[r2SCAN+rVV10] YBiZrO5 (No. 160): E_form = -3.00 eV per atom
[r2SCAN+D4] ordered Ta0.5Nb0.5OI2 (No. 1): computed energy band gap = 1.06 eV
[r2SCAN+rVV10] HgTaSe2 (No. 187): ρ = 9.30 g/cm³, formation energy ΔEcp relative to the most competing phases = 27 meV per atom, cohesive energy = 4.30 eV per atom, total density of states (TDOS) at EF = 0.32 per eV per atom
[r2SCAN meta-GGA] NaCa3Gd4Ti3Ta4NbO28(100) (No. 10): γ_surf = 1.28 J/m²
[HSE06 hybrid DFT] Ag6PbSnGe6Si2P12 (Cm): computed energy band gap = 0.69 eV
[r2SCAN+rVV10] LiHg2GaSe4 (I-42m), temperature: 300: largest eigenvalue of κ_lat (r2SCAN, phonon BTE, T = 300 K) = 0.64 W/m·K, κL (avg., isotopically pure, 300 K, r2SCAN-BTE) = 0.59 W/m·K, Γ_4ph/Γ_total of heat-carrying phonons at 300 K (r2SCAN, BTE) = 38.8 %, phonon mean free path at which the normalized cumulative κL reaches 0.5 (BTE with r2SCAN, T = 300 K) = 4.9 nm, κL along a at 300 K (BTE, r2SCAN) = 0.64 W/m·K, κph(300 K) parallel to b from the Peierls–Boltzmann equation at the r²SCAN level = 0.64 W/m·K
[r2SCAN meta-GGA] FePd4(001) (No. 87): vacuum work function = 4.72 eV
[Boltzmann equation in PET-MAD, on a structure that the potential relaxed and DFT didn't] TlBiTeS (No. 160), temperature: 300: mean lattice thermal conductivity κL at 300 K (BTE, machine learning potential) = 0.82 W/m·K, maximum directional lattice thermal conductivity κ_lat at T = 300 K (BTE with MLIP force constants) = 0.94 W/m·K, lowest principal lattice thermal conductivity (LTC) at 300 K from a phonon BTE calculation with a machine learning potential (MLP) = 0.57 W/m·K, κph anisotropy ratio (max/min, 300 K, MLFF + BTE) = 1.65, MLIP-BTE average κ_lat at 300 K with no isotope scattering = 0.82 W/m·K, mode-averaged relative phonon linewidth ⟨Γ/ω⟩ (MLFF + BTE, 300 K) = 7.06 %
[r2SCAN meta-GGA] Ac2S3 (R-3c), (11-26) surface: γ_surf = 0.70 J/m²
[HSE06 with independent particles] TlScS2 (P63/mmc), wavelength: 248: α_HSE06(248 nm) = 111.50 per μm, HSE06 high-frequency dielectric constant in the independent-particle approximation = 7.19
[DFT (PBEsol)] Li3Pd2Be13 (No. 187): magnetic moment = 0.00 μ_B/atom
[r2SCAN+rVV10] AgSbTe (No. 15): magnetic moment = 0.00 μ_B/atom
[r2SCAN+U] FeIrO2 (R-3m): ρ = 10.50 g/cm³, formation energy ΔEcp relative to the most competing phases = 256 meV per atom, total density of states (TDOS) at EF = 0.46 per eV per atom
[r2SCAN+U] NaFePdO4 (No. 10): largest site-resolved magnetic moment = 4.03 μB, net magnetization = 0.00 T, energy gain of the FM state over the most stable alternative spin configuration = -5 meV per magnetic atom
[isotropic Eliashberg theory in r2SCAN] BaCd17Pb (R3m): superconducting critical temperature Tc from the isotropic Eliashberg equations = 2.3 K
[r2SCAN+rVV10] AgSi2P3(101) (No. 44): γ_surf = 0.88 J/m²
[Boltzmann equation in the hybrid HSE06, with Al's mass set to 69.7] ZnAl2SnN4 (No. 82), temperature: 300, grain: 20, mass of: Al, mass: 69.7: average κL at 300 K (HSE06 BTE, one element's mass modified) = 59.26 W/m·K, maximum directional κ_lat at T = 300 K from the phonon BTE with HSE06 force constants and an artificial mass for one element = 59.47 W/m·K, lowest directional κL at 300 K from the HSE06 phonon Boltzmann transport equation with one element's mass modified = 58.84 W/m·K, κph along the most conductive direction divided by κph along the least conductive at 300 K (Peierls–Boltzmann equation, HSE06, one element's mass artificially changed) = 1.01, average κL without isotope scattering at 300 K (HSE06 BTE, one element's mass modified) = 64.80 W/m·K, average fractional linewidth Γ/ω at T = 300 K from the HSE06 phonon BTE with a fictitious mass for one atomic species = 0.36 %
[r2SCAN meta-GGA] indium tungstate(10-1) (No. 6): γ_surf = 0.35 J/m²
[r2SCAN meta-GGA] MgAl3(10-11) (No. 156): γ_surf = 0.88 J/m²
[r2SCAN+rVV10] beta-beryllium iodide(112): γ_surf = 0.21 J/m²
[r2SCAN+rVV10] NaIn2S3 (No. 71): E_form = -0.92 eV per atom
[r2SCAN meta-GGA] ruthenium diboride (No. 59): shear modulus of elasticity = 181 GPa, modulus of elasticity = 451 GPa; vs experimental value: Young's modulus 366 GPa (polycrystal, nanoindentation)
[r2SCAN+rVV10] Sn3Te2Se (No. 8): computed energy band gap = 0.10 eV
[HSEsol] La2YTa2SbO12 (No. 15): static dielectric constant ε0 = 17.0